Simulation summary

Task: estimate the r²SCAN result for Sc4AsSb3 (Cmmm).
Answer: length of lattice vector a 8.198 angstrom, cell length b 11.57 angstrom, lattice parameter c 4.078 angstrom, density ρ 5.325 g/cc and mean nearest-neighbour distance 2.849 angstrom

Q: What does GGA-PBEsol give for In3GaAl2N6 (P3m1)?
A: The theoretical minimum direct band gap is 0.460 eV.

Task: estimate the r²SCAN result for SrZnSi (P63/mmc).
Answer: near-Fermi-level density of states (DOS, window half-width ≈ 0.2 eV) 0.178 states/eV per atom

Task: estimate the r2SCAN+D3(BJ) result for Bi$_{4}$As$_{2}$Se$_{3}$ (No. 164) (uniaxial strain ∥ [1-100]: -3%).
Answer: mean atomic volume 27.6 Å3/atom

Task: estimate the GFN1-xTB (tight binding) result for tin silicide (Sn$_{7}$Si) (No. 160).
Answer: mean atomic volume 32.5 Å3/atom

Task: estimate the r²SCAN result for the Ta-Hf-W compound TaHf$_{2}$W$_{3}$ (No. 123).
Answer: lowest optical-branch frequency at the BZ center (negative for an imaginary mode) 56.03 1/cm

Task: estimate the vdW-DF2 result for Pb2Sn2SeS2Te (Cm).
Answer: formation energy -0.56 eV per atom

In experiments on TiNi3 (P63/mmc), the formation enthalpy is -175 kJ/mol (solution calorimetry in liquid Al).
Q: What does LDA give for γ′-TiNi$_{3}$?
A: The formation energy is -0.53 eV per atom.

Q: What does PET-OMat-S (machine-learned potential) give for the Zn-Ni-Cu compound ZnNiCu (No. 74) (remark: without LO-TO splitting)?
A: The highest phonon wavenumber at q = 0 (without LO–TO splitting) is 388 1/cm.

Task: estimate the HSE result for the Ti-Pt-Al compound TiPt$_{2}$Al (No. 225).
Answer: lowest optical-branch frequency at the BZ center (negative for an imaginary mode) -67.13 1/cm

Task: estimate the GGA-PBEsol result for TiPt2Cu (I4/mmm).
Answer: product of resistivity and electron mean free path, averaged over directions 11.93 10⁻¹⁶ Ω m², resistivity–mean free path product in the basal plane 17.32 10⁻¹⁶ Ω m², ρλ along the c-axis 7.350 10⁻¹⁶ Ω m², isotropic Poisson ratio (VRH) 0.311, speed of sound (longitudinal, polycrystalline) 4.982 km/s and polycrystalline transverse sound velocity 2.609 km/s

Q: What does HSE give for CoRhAg2Te8 (C2/m)?
A: The formation energy is -0.19 eV per atom.

Q: What does r²SCAN give for GaGeO$_{3}$ (No. 162)?
A: The directionally averaged hole effective mass (harmonic mean) is 0.865 m₀.

Task: estimate the r²SCAN result for mercury bismuth phosphide (HgBiP) (No. 160) (remark: doubtful: it relaxed to a cell whose proportions differ from the given one's by over 8%).
Answer: isotropic shear modulus μ (Hill approximation) 7.63 GPa, Young's modulus (Voigt–Reuss–Hill average) 20.12 GPa, elastic modulus C$_{11}$ 53.59 GPa, elastic modulus C$_{12}$ 22.16 GPa, elastic modulus C$_{13}$ 14.14 GPa and elastic modulus C$_{33}$ 12.73 GPa

Task: estimate the r²SCAN result for the Hf-Pd-Ga compound HfPdGa (No. 187).
Answer: lowest optical-branch frequency at the BZ center (negative for an imaginary mode) 95.36 1/cm

Task: estimate the r²SCAN result for yttrium scandium indium nitride (Y$_{2}$ScInN$_{4}$) (No. 99) ((001) in-plane biaxial strain of +2%).
Answer: mean atomic volume 13.8 Å3/atom

Q: What does GGA-PBEsol give for Ge$_{2}$Sn$_{7}$C (No. 160)?
A: The formation energy is 0.37 eV per atom.

Task: estimate the PET-OMAD-S (machine-learned potential) result for CdHg$_{5}$Se$_{3}$Te$_{3}$ (No. 156).
Answer: elastic modulus C$_{44}$ 10.63 GPa, isotropic Poisson ratio (VRH) 0.371, speed of sound (longitudinal, polycrystalline) 2.838 km/s, polycrystalline transverse sound velocity 1.287 km/s and elastic Debye temperature θ$_{D}$ 136.6 K

Q: What does HSEsol give for the Hf-Cu compound HfCu$_{2}$ (No. 191) ((0001) in-plane biaxial strain of +2.25%) (remark: doubtful)?
A: The total energy per atom referenced to zero strain is 14.31 meV per atom.

Q: What does GGA-PBEsol give for CrP (chromium monophosphide) (No. 109) (in the VP lattice) (remark: without LO-TO splitting)?
A: The highest phonon wavenumber at q = 0 (without LO–TO splitting) is 397 1/cm.

Task: estimate the PET-OMAD-S (machine-learned potential) result for Ba5Sb2P2 (Cc).
Answer: bulk modulus B 32 GPa

Q: What does r²SCAN give for the Au-Cu-Ga compound AuCuGa (No. 156)?
A: The density ρ is 12.10 g/cc, the mean nearest-neighbour distance is 2.585 angstrom, the length of lattice vector a is 4.308 angstrom, the lattice parameter c is 2.821 angstrom and the ⟨d⟩ from the Ga site to its 11 NNs is 2.792 angstrom.

Q: What does HSE give for Cu3AsS4 (I-42m) (+2% uniaxial strain along [100])?
A: The total energy per atom referenced to zero strain is 1.325 meV per atom and the longitudinal stress in uniaxial tension (+) or compression (−) is 1.169 GPa.

In the lab, unstrained ZnSiAs2 (I-42d) shows a density of 4.69 g/cm³ (298 K, pycnometry).
Task: estimate the r²SCAN result for ZnSiAs$_{2}$ (zinc silicon diarsenide) (No. 160) ((11-20) in-plane biaxial strain of -1%).
Answer: lattice parameter c 19.09 angstrom, density ρ 4.692 g/cc, mean nearest-neighbour distance 2.345 angstrom, minimum first-shell distance around Si 2.275 angstrom, maximum first-shell bond length around silicon 2.485 angstrom and ε$_{zz}$ (z normal to the (11-20) plane) 0.846 %

When unstrained RuAl (Pm-3m) is measured, the band gap is 0 eV (metallic, no gap).
Q: What does PBEsol+DMFT give for B2 ruthenium monoaluminide (No. 221) (shear strain of +3% between the [001] and [110] directions)?
A: The theoretical band gap E$_{g}$ is 0.00 eV.

Q: What does PET-OMat-S (machine-learned potential) give for LaIrSi3 (I4mm)?
A: The lowest optical-branch frequency at the BZ center (negative for an imaginary mode) is 111.5 1/cm.

Task: estimate the HSE result for hR24-tungsten triboride.
Answer: mean atomic volume 9.1 Å3/atom

Task: estimate the LDA result for titanium nickel silicide (TiNiSi$_{4}$) (No. 166).
Answer: near-Fermi-level density of states (DOS, window half-width ≈ 0.2 eV) 0.359 states/eV per atom, isotropic shear modulus μ (Hill approximation) 86.33 GPa, Young's modulus (Voigt–Reuss–Hill average) 217.1 GPa, elastic modulus C$_{11}$ 242.7 GPa, elastic modulus C$_{12}$ 115.4 GPa and elastic modulus C$_{13}$ 77.69 GPa

Task: estimate the GGA-PBEsol result for NiAs-type ScTe (P63/mmc) (+3% uniaxial strain along [11-20]).
Answer: mean atomic volume 24.8 Å3/atom

Task: estimate the PBEsol0+SOC result for Ba4SbI5 (C2/m).
Answer: theoretical band gap E$_{g}$ 2.48 eV

Q: What does PET-OMat-S (machine-learned potential) give for the Ca-Au-In-Ga compound CaAuInGa (No. 12) (remark: without LO-TO splitting)?
A: The highest phonon wavenumber at q = 0 (without LO–TO splitting) is 185 1/cm.

Q: What does r²SCAN give for magnesium hafnium oxide (Mg$_{2}$HfO$_{4}$) (No. 227) (at p = 4 GPa)?
A: The length of lattice vector a is 8.515 angstrom, the density ρ is 6.263 g/cc, the mean nearest-neighbour distance is 1.983 angstrom, the minimum first-shell distance around O is 1.948 angstrom, the maximum first-shell bond length around oxygen is 2.070 angstrom and the volume change is -2.322 %.